Simulation summary

[vdW-DF3-opt2] CaTa4O11 [P6322]: length of lattice vector a = 6.229 Å, cell length c = 12.332 Å [expt.: a = 6.213, c = 12.265 Å (powder, Guinier X-ray diffraction)]
[r2SCAN+rVV10] Gd2CuO4 [I4/mmm]: spin contribution to the Gd magnetic moment = 6.84 Bohr magnetons, spin contribution to the Cu magnetic moment = 0.48 Bohr magnetons
[DFT (PBEsol)] Ag7PbP3S12 [P2_1/c]: length of lattice vector a = 10.680 Å, length of lattice vector b = 9.755 Å, cell length c = 21.001 Å, unit cell parameter beta = 119.01 degrees
[RPBE] NaBrO3 [P2_13]: total (electronic + ionic) dielectric constant = 7.0 [expt.: static permittivity = 5.7 (298 K, unclamped, at 1 kHz)]
[r2SCAN+rVV10 with independent particles and HSE06's gap, where absorption reaches 1 per μm] ZrGeTe4 [Cmc2_1], geometry optimized at the r²SCAN+rVV10 level (remark: by direct transitions alone, 0.36 eV above the indirect gap): calculated Eg^opt = 1.11 eV [expt.: band gap = 0.5 eV (photoresponse onset)]
[SCAN] SrIn2As2 [P6_3/mmc]: shear modulus of a randomly oriented polycrystal = 32.1 GPa, polycrystalline elastic modulus E = 79.7 GPa, orientation-averaged Poisson's ratio = 0.241, elastic stiffness constant C11 = 95.7 GPa, elastic stiffness constant C12 = 29.3 GPa, elastic stiffness constant C13 = 28.4 GPa
[DFT (PBEsol)] trirutile CoTa2O6: formation enthalpy = -2.40 eV atom⁻¹
[DFT (PBEsol)] AuCu3-type UAl3: spin contribution to the U magnetic moment = 1.85 Bohr magnetons